Sn<sub>2</sub>Ge<sub>2</sub>SeTe<sub>3</sub> in Pm / rev-vdW-DF2 (remark: doubtful: the gap is so narrow that the bands may be crossed or inverted) / calculated band gap 0.14 eV
cubic BaTiO<sub>3</sub> / HSE06 / onset of strong absorption (10 per μm) 3.932 eV / reflectance at 589 nm 15.64 % / refractive index at 589 nm 2.308 / extinction coefficient at 589 nm 0.000 / refractive index at 193 nm 1.591 / extinction coefficient at 193 nm 1.374; vs lab value: refractive index 2.4 (cubic perovskite, single crystal, paraelectric phase)
SrAuBi intermetallic in P6<sub>3</sub>/mmc / PET-OMAD-S (machine-learned potential) / volume 28.9 Å³ per atom; vs lab value: volume 28.80 Å³/atom (diffraction)
CrGaB<sub>2</sub>O<sub>6</sub> in R-3, up-up-down spin configuration / PBEsol+SOC / magnetic moment 0.10 μB per atom
cubic perovskite BaVO<sub>3</sub>, under uniaxial strain of -1.5% in the [111] direction / LDA (remark: doubtful) / largest spin moment on one atom 0.000 μB
wurtzite BP in P63mc / rSCAN / calculated smallest direct gap 2.890 eV; vs lab value: BP (F-43m): smallest direct gap 4.25 eV (film, photo- and electroreflectance)
C<sub>28</sub>H<sub>26</sub>Sn<sub>2</sub> in P-1 / r2SCAN+D3(BJ) / calculated band gap 0.90 eV
TiGeO4 in P-4m2, on the lattice of HfGeO4 / r²SCAN / mean distance to the nearest neighbour 1.886 Å / mean distance from the Ti site to its 4 nearest neighbours 1.887 Å
ScRuZn<sub>5</sub> intermetallic in P4/mmm / HSE06 / lowest optical phonon at the zone centre (negative if imaginary) 49.43 cm⁻¹
Cs<sub>3</sub>Rb<sub>2</sub>CuSbP in R3m / r²SCAN / volume 38.8 Å³ per atom
Cd<sub>7</sub>S<sub>5</sub>Se<sub>2</sub> in C2/m / HSE06 (remark: doubtful: it includes the strain energy of another functional's geometry) / formation energy -0.63 eV per atom
C<sub>7</sub>H<sub>4</sub>Cl<sub>2</sub>O in P2<sub>1</sub>, (001)-plane biaxial strain: +3% / r2SCAN+D3(BJ) / calculated band gap 2.92 eV
MnFe<sub>5</sub>PtCo intermetallic in Amm2, at 2.5 GPa / WC / density of states within about 0.2 eV of the Fermi level 0.895 states/eV per atom / spin polarisation near the Fermi level 9.89 % / largest spin moment on one atom 2.686 μB
InGa<sub>2</sub>Al<sub>3</sub>As<sub>6</sub> (indium gallium aluminum arsenide) in P3m1, under uniaxial strain of -1.6% in the [11-20] direction / HSE06 / calculated band gap 1.37 eV
ScZnIn2 in P4/mmm / r²SCAN / calculated band gap 0.00 eV
cementite-type Cr<sub>3</sub>C / r²SCAN / formation energy 0.09 eV per atom
Ti<sub>2</sub>Co<sub>3</sub>Al intermetallic in P4/mmm / HSE12s (remark: doubtful) / magnetic moment 0.45 μB per atom
AgSc<sub>4</sub>AlSe<sub>8</sub> (silver scandium aluminum selenide) in P-42m, under uniaxial strain of +1.2% in the [100] direction / r²SCAN (remark: doubtful) / electron effective mass 2.56 electron masses
Y<sub>5</sub>As (yttrium arsenide) in R-3m / SevenNet-l3i5 (machine-learned potential) / elastic constant C44 19.66 GPa / Poisson's ratio (Hill average) 0.334 / longitudinal speed of sound in a polycrystal 3.830 km/s / transverse speed of sound in a polycrystal 1.911 km/s / elastic Debye temperature 203.7 K
Al<sub>2</sub>Se<sub>3</sub> (aluminum selenide) in I4<sub>1</sub>md / MACE-MPA-0 (machine-learned potential) / shear modulus (Hill average) 11.90 GPa / Young's modulus (Hill average) 30.92 GPa / elastic constant C11 58.64 GPa / elastic constant C12 14.50 GPa / elastic constant C13 11.49 GPa / elastic constant C33 42.41 GPa
CrSe (chromium selenide) in P6<sub>3</sub>/mmc / vdW-DF-cx (remark: doubtful) / mean Fermi velocity 3.462 10⁵ m/s
N in P42/mnm / HSE06+D3 / lattice constant c 5.305 Å / density 1.107 g/cm³ / mean distance to the nearest neighbour 1.102 Å; vs lab value: N2 (solid, Pa-3): density 1.026 g/cm³ (solid, low temperature)
KYNiCl6 in P312 / PBEsol / formation energy -1.70 eV per atom
Nb<sub>2</sub>WAl intermetallic in P4/mmm / PBEsol / calculated band gap 0.00 eV